DFT results

According to r2SCAN, harmonic, CoAl3O6 (Pc) has a lowest optical phonon at Γ (negative if imaginary) by r2SCAN of 213 cm⁻¹, a highest phonon at Γ without the LO shift by r2SCAN of 782 cm⁻¹, a lowest phonon among the waves that double the cell (negative if imaginary) by r2SCAN of 138 cm⁻¹, a most imaginary phonon (negative, or 0 if there is none) by r2SCAN of 0 cm⁻¹, a top of the phonon spectrum by r2SCAN of 844 cm⁻¹ and a mean phonon frequency by r2SCAN of 494 cm⁻¹.
At the r2SCAN, harmonic level, Tc2Zr (Fd-3m) shows a lowest optical phonon at Γ (negative if imaginary) by r2SCAN of 132 cm⁻¹, a highest phonon at Γ without the LO shift by r2SCAN of 293 cm⁻¹, a lowest phonon among the waves that double the cell (negative if imaginary) by r2SCAN of 68 cm⁻¹, a most imaginary phonon (negative, or 0 if there is none) by r2SCAN of 0 cm⁻¹, a top of the phonon spectrum by r2SCAN of 293 cm⁻¹ and a mean phonon frequency by r2SCAN of 150 cm⁻¹.
At the r2SCAN+rVV10, harmonic level, indium monoarsenide shows a lowest optical phonon at Γ (negative if imaginary) by r2SCAN of 213 cm⁻¹, a highest phonon at Γ without the LO shift by r2SCAN of 213 cm⁻¹, a lowest phonon among the waves that double the cell (negative if imaginary) by r2SCAN of 42 cm⁻¹, a most imaginary phonon (negative, or 0 if there is none) by r2SCAN of 0 cm⁻¹, a top of the phonon spectrum by r2SCAN of 229 cm⁻¹ and a mean phonon frequency by r2SCAN of 147 cm⁻¹. Experimentally, InAs (F-43m) has a highest zone-centre phonon of 218.7 cm⁻¹ (zinc blende, 300 K, micro-Raman backscattering).
According to r2SCAN, harmonic, Mg3BiN (Pm-3m) has a lowest optical phonon at Γ (negative if imaginary) by r2SCAN of 143 cm⁻¹, a highest phonon at Γ without the LO shift by r2SCAN of 418 cm⁻¹, a lowest phonon among the waves that double the cell (negative if imaginary) by r2SCAN of 77 cm⁻¹, a most imaginary phonon (negative, or 0 if there is none) by r2SCAN of 0 cm⁻¹, a top of the phonon spectrum by r2SCAN of 515 cm⁻¹ and a mean phonon frequency by r2SCAN of 240 cm⁻¹.
At the r2SCAN, harmonic level, Hf3InN5 (Cmcm) shows a lowest optical phonon at Γ (negative if imaginary) by r2SCAN of -12 cm⁻¹, a highest phonon at Γ without the LO shift by r2SCAN of 707 cm⁻¹, a lowest phonon among the waves that double the cell (negative if imaginary) by r2SCAN of -17 cm⁻¹, a most imaginary phonon (negative, or 0 if there is none) by r2SCAN of -17 cm⁻¹ and a top of the phonon spectrum by r2SCAN of 711 cm⁻¹.
According to r2SCAN, harmonic, Y16PtSi11 (P-4) has a lowest optical phonon at Γ (negative if imaginary) by r2SCAN of 53 cm⁻¹, a highest phonon at Γ without the LO shift by r2SCAN of 303 cm⁻¹, a lowest phonon among the waves that double the cell (negative if imaginary) by r2SCAN of 41 cm⁻¹, a most imaginary phonon (negative, or 0 if there is none) by r2SCAN of 0 cm⁻¹, a top of the phonon spectrum by r2SCAN of 311 cm⁻¹ and a mean phonon frequency by r2SCAN of 173 cm⁻¹.
At the r2SCAN, harmonic level, SnLa3LiTe3 (P21/m) (element: Li) shows a lowest optical phonon at Γ (negative if imaginary) by r2SCAN of 37 cm⁻¹, a highest phonon at Γ without the LO shift by r2SCAN of 203 cm⁻¹, a lowest phonon among the waves that double the cell (negative if imaginary) by r2SCAN of 14 cm⁻¹, a most imaginary phonon (negative, or 0 if there is none) by r2SCAN of 0 cm⁻¹, a top of the phonon spectrum by r2SCAN of 212 cm⁻¹ and a mean phonon frequency by r2SCAN of 99 cm⁻¹.
At the r2SCAN+rVV10, harmonic level, Na2LiCN2 (P4/nmm) shows a lowest optical phonon at Γ (negative if imaginary) by r2SCAN of -32 cm⁻¹, a highest phonon at Γ without the LO shift by r2SCAN of 2151 cm⁻¹, a lowest phonon among the waves that double the cell (negative if imaginary) by r2SCAN of -29 cm⁻¹, a most imaginary phonon (negative, or 0 if there is none) by r2SCAN of -32 cm⁻¹ and a top of the phonon spectrum by r2SCAN of 2151 cm⁻¹.
According to r2SCAN, harmonic, LuHf2ZrN5 (Cmcm) has a lowest optical phonon at Γ (negative if imaginary) by r2SCAN of 50 cm⁻¹, a highest phonon at Γ without the LO shift by r2SCAN of 759 cm⁻¹, a lowest phonon among the waves that double the cell (negative if imaginary) by r2SCAN of 32 cm⁻¹, a most imaginary phonon (negative, or 0 if there is none) by r2SCAN of 0 cm⁻¹, a top of the phonon spectrum by r2SCAN of 759 cm⁻¹ and a mean phonon frequency by r2SCAN of 350 cm⁻¹.
According to harmonic phonons (r2SCAN, with PBEsol+U's Born charges), diiron trioxide (Imm2) has a lowest optical phonon at Γ (negative if imaginary) by r2SCAN of 92 cm⁻¹, a highest phonon at Γ without the LO shift by r2SCAN of 852 cm⁻¹, a lowest phonon among the waves that double the cell (negative if imaginary) by r2SCAN of 25 cm⁻¹, a most imaginary phonon (negative, or 0 if there is none) by r2SCAN of 0 cm⁻¹, a top of the phonon spectrum by r2SCAN of 927 cm⁻¹ and a mean phonon frequency by r2SCAN of 356 cm⁻¹. As measured, Fe2O3 (corundum-type alpha, R-3c) has a highest zone-centre phonon of 614 cm⁻¹ (powder, Raman).
According to r2SCAN+rVV10, harmonic, Rh3Pt2Ge (P3m1) has a lowest optical phonon at Γ (negative if imaginary) by r2SCAN of -74 cm⁻¹, a highest phonon at Γ without the LO shift by r2SCAN of 264 cm⁻¹, a lowest phonon among the waves that double the cell (negative if imaginary) by r2SCAN of -73 cm⁻¹, a most imaginary phonon (negative, or 0 if there is none) by r2SCAN of -74 cm⁻¹ and a top of the phonon spectrum by r2SCAN of 264 cm⁻¹.
At the r2SCAN, harmonic level, PdAuRe2N4 (Pmma) shows a lowest optical phonon at Γ (negative if imaginary) by r2SCAN of 52 cm⁻¹, a highest phonon at Γ without the LO shift by r2SCAN of 869 cm⁻¹, a lowest phonon among the waves that double the cell (negative if imaginary) by r2SCAN of 31 cm⁻¹, a most imaginary phonon (negative, or 0 if there is none) by r2SCAN of 0 cm⁻¹, a top of the phonon spectrum by r2SCAN of 869 cm⁻¹ and a mean phonon frequency by r2SCAN of 417 cm⁻¹.